compound, space group, case, experiment, method, remark, cell volume per atom [Å^3/atom]
Ba2FeNbO6, No. 38, "(001) biaxial strain, ε = +1.6%", -, DFT (PBE), -, 14.0
SrPCl, No. 107, -, -, PET-OMat-S (machine-learned potential), -, 31.6
TaNbC2, No. 227, -, -, PET-MAD-S 1.6 (machine-learned potential), -, 11.2
ZnSnN2, No. 187, -, -, DFT-LDA, -, 14.2
CdHgTe2, P-6m2, started as P-6m2, -, PBE+D3(BJ), doubtful: it relaxed to a cell whose proportions differ from the given one's by over 8%, 34.3
GeSi3, R3m, -, -, MACE-MPA-0 (machine-learned potential), -, 21.1
gamma-TiCu, No. 129, -, volume 14.22 Å³/atom (diffraction), MACE-MPA-0 (machine-learned potential), -, 14.4
TiO2, P3121, +0.5% uniaxial strain along [11-20], unstrained TiO2 (P42/mnm): volume 10.40 Å³/atom (diffraction), rigid-ion Morse (force field), -, 19.2
klockmannite CuSe, P63/mmc, +3% biaxial strain in the (0001) plane, unstrained CuSe (P63/mmc): volume 19.31 Å³/atom (diffraction), DFT (PBE), -, 21.6
stishovite (SiO2), P42/mnm, -, volume 7.75 Å³/atom (diffraction), DFT (PBE), -, 8.0
NbAlMo, P3m1, -, -, revPBE, -, 16.7
GeTe, No. 187, -, GeTe (Fm-3m): volume 27.27 Å³/atom (diffraction), DFT (PBEsol), -, 25.5